First-principles data

Formula, Space group, System, Theory, Remark, Result, experiment
Pd6AlBi, P4/mmm, "ε = -1.5% along [001], all other strain components zero", DFT-PBEsol, doubtful, DOS near E_F (about ±0.2 eV) 0.309 states/eV per atom, -
WCo3PtNi3, P-4m2, +1% uniaxial strain along [110], DFT-PBEsol, -, DOS near E_F (about ±0.2 eV) 1.088 states/eV per atom; spin polarization P close to the Fermi level -43.22 %; largest single-site spin moment (m_max) 0.922 μ_B; energy difference ΔE with respect to the unstrained lattice 1.190 meV atom⁻¹; uniaxial stress σ (positive in tension) 3.443 GPa, -
CuGaAl, Fmmm, "+3% biaxial strain in the (001) plane, other dimensions held", DFT-PBE, -, DOS near E_F (about ±0.2 eV) 0.354 states/eV per atom, -
ilmenite-type CoMnO3, -, "ε_[0001] = +3%, uniaxial", AM05, -, DOS near E_F (about ±0.2 eV) 0.548 states/eV per atom; largest single-site spin moment (m_max) 2.463 μ_B, -
Co2PtNiSi4, Pm, -, DFT-PBEsol, -, DOS near E_F (about ±0.2 eV) 0.250 states/eV per atom, -
Nd2VCrO6, P4/mmm, -, DFT-PBE, -, DOS near E_F (about ±0.2 eV) 1.530 states/eV per atom; spin polarization P close to the Fermi level 81.06 %; largest single-site spin moment (m_max) 3.161 μ_B, -
ScTiN2, Pmmn, "ε_[010] = -1%, uniaxial", DFT (LDA), -, DOS near E_F (about ±0.2 eV) 0.296 states/eV per atom, -
ordered EuS0.5Te0.5, P4/mmm, "ε_[001] = -1%, uniaxial", DFT-PBE, doubtful, DOS near E_F (about ±0.2 eV) 0.680 states/eV per atom; spin polarization P close to the Fermi level 84.16 %, -
cubic double perovskite La2MnCoO6, -, -, revPBE, -, DOS near E_F (about ±0.2 eV) 0.477 states/eV per atom; spin polarization P close to the Fermi level -83.83 %; largest single-site spin moment (m_max) 2.822 μ_B, -
ZrCoSi2, Pmn21, -, DFT-PBE, -, DOS near E_F (about ±0.2 eV) 0.458 states/eV per atom, -
WMo2SnTe8, -, "free-standing 2D crystal, +0.75% in-plane uniaxial strain perpendicular to the shortest lattice vector", rev-vdW-DF2, -, DOS near E_F (about ±0.2 eV) 0.466 states/eV per atom, -
TiGeSi, F222, -, DFT (r2SCAN), -, DOS near E_F (about ±0.2 eV) 0.337 states/eV per atom, -
CaMnSi, P4/nmm, "ε = +1.5% along [001], all other strain components zero", DFT (r2SCAN), -, DOS near E_F (about ±0.2 eV) 0.635 states/eV per atom; spin polarization P close to the Fermi level -42.58 %; largest single-site spin moment (m_max) 2.614 μ_B, "unstrained CaMnSi (P4/nmm): ordered moment = 3.27 μB (powder, for Mn, neutron diffraction)"
CaScGa8, C2/m, -, DFT-PBE, doubtful, DOS near E_F (about ±0.2 eV) 0.409 states/eV per atom, -
β-Nb2N, -, -, PW91, doubtful, DOS near E_F (about ±0.2 eV) 0.401 states/eV per atom, -
NbW3S8, -, "sheet, +2.4% uniaxial strain along a shortest lattice vector", DFT-PBEsol, -, "DOS near E_F (about ±0.2 eV) 0.285 states/eV per atom; energy difference ΔE with respect to the unstrained lattice 6.255 meV atom⁻¹; in-plane uniaxial stress (+ tensile, − compressive) 2.916 N/m", -
Ge3C, P-4m2, -, DFT (r2SCAN), -, DOS near E_F (about ±0.2 eV) 0.059 states/eV per atom; arithmetic mean of the Voigt and Reuss shear moduli 75.85 GPa; E_VRH 183.3 GPa; elastic constant C11 200.3 GPa; elastic constant C12 45.47 GPa; elastic constant C13 63.01 GPa, -
HfCoPt2Si4, Pm, constrained to the HfCoNi2Si4 lattice, DFT-PBE, -, DOS near E_F (about ±0.2 eV) 0.391 states/eV per atom, -
δ-TiN, -, -, DFT (r2SCAN), -, DOS near E_F (about ±0.2 eV) 0.407 states/eV per atom; average Fermi velocity 7.309 10⁵ m/s; arithmetic mean of the Voigt and Reuss shear moduli 197.8 GPa; E_VRH 485.1 GPa; elastic constant C11 611.1 GPa; elastic constant C12 136.7 GPa, "shear modulus = 192 GPa (cubic), Young's modulus = 350 GPa, C11 = 625 GPa (cubic), C12 = 165 GPa (cubic)"
CaRuO2Se, P4/mmm, external pressure of 5 GPa, DFT-PBE, -, DOS near E_F (about ±0.2 eV) 0.547 states/eV per atom, -
Au4InAg, R3, -, DFT-PBEsol, -, DOS near E_F (about ±0.2 eV) 0.303 states/eV per atom, -
HfNbO4, R-3m, -, DFT-PBEsol, -, DOS near E_F (about ±0.2 eV) 0.985 states/eV per atom, -
MoReP2Cl2, Cm, under biaxial strain of -4.5% in the (100) plane, r2SCAN+rVV10, -, DOS near E_F (about ±0.2 eV) 0.466 states/eV per atom, -
VHfTaS6, P3m1, -, DFT (LDA), -, DOS near E_F (about ±0.2 eV) 0.441 states/eV per atom; spin polarization P close to the Fermi level 10.61 %; largest single-site spin moment (m_max) 0.751 μ_B, -
GeGa2Se2Te2, I-4m2, -, DFT-PBE, -, DOS near E_F (about ±0.2 eV) 0.426 states/eV per atom, -
ordered Ge0.5Sn0.5V2C2, Imm2, -, DFT-PBEsol, -, DOS near E_F (about ±0.2 eV) 0.692 states/eV per atom; spin polarization P close to the Fermi level 14.93 %; largest single-site spin moment (m_max) 1.287 μ_B, -
NbMo, Pm-3m, -, DFT-PBE, -, DOS near E_F (about ±0.2 eV) 0.604 states/eV per atom; average Fermi velocity 8.199 10⁵ m/s, -
PdPt3Ge2Si2, Pm, on the lattice of PdNi3Ge2Si2, rev-vdW-DF2, -, DOS near E_F (about ±0.2 eV) 0.219 states/eV per atom, -
NbWSi4, C2/m, -, DFT (r2SCAN), -, DOS near E_F (about ±0.2 eV) 0.243 states/eV per atom, -
CoMg, P-6m2, -, optB86b-vdW, -, DOS near E_F (about ±0.2 eV) 1.338 states/eV per atom; average Fermi velocity 2.385 10⁵ m/s; spin polarization P close to the Fermi level -64.08 %; largest single-site spin moment (m_max) 1.297 μ_B, -
EuPd2Sn2, P4/nmm, "ε_biax = +1.5% in the (100) plane, all other strains zero", DFT-PBEsol, doubtful, DOS near E_F (about ±0.2 eV) 1.068 states/eV per atom; spin polarization P close to the Fermi level 55.84 %, -
delta′-LiAl3, Pm-3m, "ε_[111] = +1.5%, uniaxial", DFT-PBEsol, -, DOS near E_F (about ±0.2 eV) 0.318 states/eV per atom; average Fermi velocity 11.85 10⁵ m/s; energy difference ΔE with respect to the unstrained lattice 0.947 meV atom⁻¹; uniaxial stress σ (positive in tension) 1.428 GPa, -